Computed values

Crystal & Symmetry & System & Method & Remark & Result & experiment \\
\hline
xenotime-type lutetium(III) phosphate & - & - & optB86b-vdW & - & single-crystal elastic constant C33 376 GPa; single-crystal elastic constant C44 82.1 GPa; single-crystal elastic constant C66 22.2 GPa & C33 = 382 GPa (Brillouin scattering), C44 = 84.6 GPa (Brillouin scattering), C66 = 21.7 GPa (Brillouin scattering) \\
tetragonal zircon bismuth vanadium tetraoxide & I4$_1$/amd, no. 141 & - & RPBE & - & single-crystal elastic constant C33 244 GPa; single-crystal elastic constant C44 33.4 GPa; single-crystal elastic constant C66 12.2 GPa & - \\
BaHgS$_2$ & Pmc2$_1$, no. 26 & r2SCAN+rVV10 optimized structure & r2SCAN0 & - & calculated E$_g$^dir 2.85 eV & - \\
Heusler Pd$_2$HfAl & - & - & GGA-PBE & - & lattice parameter a 6.428 angstrom & a = 6.373 Å (polycrystal, powder X-ray diffraction) \\
cubic barium metatitanate & - & - & SCAN & - & single-crystal elastic constant C33 319 GPa; single-crystal elastic constant C44 135 GPa; single-crystal elastic constant C66 135 GPa & C44 = 108 GPa (cubic, single crystal, paraelectric phase) \\
MnPS3 & C2/m & - & LAK & - & spin moment at the Mn site 4.42 μ_B & ordered moment = 4.43 μB (for Mn, by neutron diffraction) \\
BeAlSiO$_4$(OH) & P2$_1$/c, no. 14 & - & revPBE & - & single-crystal elastic constant C33 284 GPa; single-crystal elastic constant C44 95.8 GPa; single-crystal elastic constant C66 73.6 GPa & - \\
antifluorite rubidium(I) oxide & - & - & GGA-PBE & - & lattice parameter a 6.867 angstrom & a = 6.742 Å (cubic) \\
lutetium manganite & P6$_3$cm, no. 185 & - & LDA & - & spin moment at the Mn site 2.90 μ_B & ordered moment = 3.7 μB (hexagonal, for Mn, 4.2 K) \\
antifluorite dimagnesium germanide & - & geometry: r2SCAN & r2SCAN with independent particles and r2SCAN's gap & at long wavelengths & refraction index 3.66; birefringence 0.000 & refractive index = 3.73 \\
cubic plumbous fluoride & - & geometry: r2SCAN & AFQMC, under hydrostatic pressure & in a supercell of 6 atoms, carried to the infinite crystal by the RPA & incompressibility 81 GPa & bulk modulus = 61.07 GPa (fluorite, single crystal, 300 K, adiabatic, ultrasonic pulse) \\
KAg$_2$SbS$_4$ & I-42m, no. 121 & - & vdW-DF-cx & - & formation energy -0.37 eV/atom & - \\